formula & symmetry & case & theory & remark & result & measured \\
\hline
cubic Ba₂AlTaO₆ & Fm-3m & at 15 GPa & DD-PBE0 & - & calculated band gap 5.6 eV & - \\
tetragonal CoAg₇ & I4/mmm & - & PBEsol & not the ground state & bulk modulus 124 GPa & - \\
wurtzite BP & P63mc & +2.25% biaxial strain in the (11-20) plane & WC & - & volume 12 Å³/atom & unstrained BP (F-43m): volume 11.77 Å³/atom (diffraction) \\
B3N2Sb & P3m1 & - & SCAN & - & density of states within about 0.2 eV of the Fermi level 0.146 states/eV per atom & - \\
trigonal Rb₂LiIrI₆ & P-3m1 & at 2 GPa & PET-OMAD-S (machine-learned potential) & - & lowest optical phonon at the zone centre (negative if imaginary) -25.98 cm⁻¹ & - \\
rhombohedral Mg₂LaBiO₆ & R-3 & - & mTASK & - & hole mass (harmonic mean over directions) 1.518 m_e & - \\
rhombohedral K₃CuC₄N₄ & R3c & - & PET-OMat-S (machine-learned potential) & - & formation energy -0.3 eV/atom & - \\
rhombohedral CuYTe₂ & R3m & on the lattice of CuInTe2 & evGW@r2SCAN & - & calculated smallest direct gap 1.141 eV & - \\
tetragonal MgTi₂Zn & P4mm & - & PBEsol & doubtful: two programs disagree under PBEsol & resistivity times mean free path, ρλ (along c) 13.49 10⁻¹⁶ Ω m² & - \\
CaCu2GeSi & I4mm & - & PBEsol & - & formation energy -0.4 eV/atom & - \\
monoclinic RbHS & P2₁/m & +1.5% biaxial strain in the (010) plane, other dimensions held & PBEsol & - & energy relative to the unstrained cell 1.022 meV/atom; mean in-plane stress, positive in tension 0.414 GPa & - \\
Cs4H4S2TeSe & Cm & - & LDA & - & volume 31 Å³/atom & - \\
monoclinic CdAlSiN₃ & P2₁ & - & HSE06 & - & calculated band gap 3.3 eV & - \\
monoclinic PbBe₃TeSSe₂ & Cm & - & PBEsol & - & volume 21 Å³/atom & - \\
SrZnInGa2 & Imm2 & - & PET-OMAD-S (machine-learned potential) & - & shear modulus (Hill average) 28.51 GPa; Young's modulus (Hill average) 71.90 GPa; Poisson's ratio (Hill average) 0.261; longitudinal speed of sound in a polycrystal 3.753 km/s; transverse speed of sound in a polycrystal 2.135 km/s; elastic Debye temperature 253.6 K & - \\
WMo3S8 & P-6m2 & - & HSE06+D3(BJ) & - & calculated band gap 1.2 eV & - \\